Q: What does DFT-r2SCAN give for YNiP (I41md)?
A: The crystallographic density Dx is 5.88 g/cm³, the decomposition energy ΔEd (compound minus competing phases) is 7 meV per atom, the cohesive energy is 5.38 eV/atom and the electronic DOS g(EF) is 0.46 per eV per atom.

Q: What does DFT-PBE give for the (001) surface of zirconium monosulfide (P4/nmm)?
A: The work function φ is 3.37 eV.

Q: What does DFT-PBE give for the (101) surface of SrAgGe (Pnma)?
A: The surface energy σ is 0.51 J m-2.

Task: estimate the DFT-r2SCAN result for the (010) surface of BaRuGe (Cmcm).
Answer: surface energy σ 0.11 J m-2

Task: estimate the DFT-r2SCAN result for Hf2Se (P63/mmc).
Answer: net magnetization 0.00 Bohr magnetons per atom

Q: What does PBEsol ΔSCF, scaled to measurement give for LaLuBr₂F₄ (R3m)?
A: The E_abs(Ce³⁺, lowest 4f→5d) is 4.85 eV.

Task: estimate the r²SCAN+rVV10 result for CaRh (Pm-3m).
Answer: volume per atom 19.2 Å^3/atom

Task: estimate the HSE06+D3 result for boron nitride (F4̄3m).
Answer: computed band-gap energy 5.83 eV
When it is measured, the band gap is 6.4 eV (cubic).